| Crystal | Symmetry | System | Theory | Remark | Highest optical phonon frequency at Γ [cm⁻¹] | experiment |
|---|---|---|---|---|---|---|
| Ti6CSe2 | #12 | - | SevenNet-l3i5 (machine-learned potential) | without LO-TO splitting | 588 | - |
| Ni3Cu2Zn3 | #71 | - | PET-OMat-S (machine-learned potential) | without LO-TO splitting | 261 | - |
| Hf2Cu6C | #225 | - | PBEsol | without LO-TO splitting | 434 | - |
| C28H16S2 | #14 | external pressure of 6 GPa | r²SCAN+D3(BJ) | without LO-TO splitting | 3335 | - |
| CuV3O8 | C2/m | - | PBEsol | without LO-TO splitting | 923 | - |
| C48H20Cl4 | #2 | external pressure of 2 GPa | r²SCAN+D3(BJ) | without LO-TO splitting | 3303 | - |
| ordered GeS0.5Se0.5 | #160 | - | rVV10 | without LO-TO splitting | 273 | - |
| C5FeO5 | C2/c | at 1.5 GPa | PET-OMAD-S+D3(BJ) (machine-learned potential) | without LO-TO splitting | 2108 | C5FeO5 (C2/c) at ambient pressure: highest zone-centre phonon 2116 cm⁻¹ (120 K, Raman spectroscopy) |
| U3Os2NiAl3 | #189 | - | PBEsol | without LO-TO splitting | 362 | - |
| C28H18N2O2 | #14 | - | MACE-MPA-0+D3(BJ) (machine-learned potential) | doubtful: it relaxed to a cell whose proportions differ from the given one's by over 8%; without LO-TO splitting | 3353 | highest zone-centre phonon 3376 cm⁻¹ (powder, infrared absorption in KBr) |
| LaVS4 | #88 | - | PBEsol | without LO-TO splitting | 474 | - |
| YAgAl | #44 | - | HSE06 | without LO-TO splitting | 281 | - |